O$_{6}$SnTiW (space group P2$_{1}$/c, monoclinic); r2SCAN; volume 12.2 Å³/atom
Al$_{3}$Ir$_{4}$Zn (space group Im$\bar{3}$m, cubic); r2SCAN; volume 13.4 Å³/atom
LaN$_{8}$Sr$_{3}$Ti$_{4}$ (space group Pmm2, orthorhombic); r2SCAN; volume 14.3 Å³/atom
Ba$_{2}$Hf$_{7}$O$_{16}$ (space group R$\bar{3}$, rhombohedral); r2SCAN; volume 12.9 Å³/atom
B$_{5}$GeSi (space group C2, monoclinic); r2SCAN+rVV10; volume 10.8 Å³/atom
AlCuP$_{4}$Si$_{2}$ (space group Pc, monoclinic); HSE06; volume 18.6 Å³/atom
trinickel phosphide (Ni$_{3}$P) (space group P$\bar{3}$c1, trigonal); r2SCAN; volume 10.6 Å³/atom; vs measured: Ni3P (I-4): volume 10.98 Å³/atom (diffraction)
MnO$_{5}$Zn$_{4}$ (space group I$\bar{4}$m2, tetragonal); r2SCAN+U; volume 12.1 Å³/atom
GaGeAs (space group P3m1); r2SCAN+rVV10; volume 22.6 Å³/atom
MgVN2 (space group P2/c); r2SCAN; volume 9.4 Å³/atom
Mo$_{2}$S$_{4}$Se$_{2}$Si (space group P3m1, trigonal); optB86b-vdW; volume 18.8 Å³/atom
GeO$_{6}$Re$_{2}$ (space group P$\bar{3}$1m, trigonal); r2SCANh; volume 9.7 Å³/atom
Cu$_{2}$Li$_{4}$O (space group P4/nmm, tetragonal); r2SCAN; volume 10.7 Å³/atom
H$_{3}$S$_{2}$Zr$_{2}$ (space group R3m, rhombohedral); r2SCAN; volume 12.1 Å³/atom
ZnBe4Te5 (space group I-4); HSE06; volume 23.5 Å³/atom
ordered InSe$_{0.25}$S$_{0.75}$ (space group Pm, monoclinic); r2SCAN+rVV10; volume 24.5 Å³/atom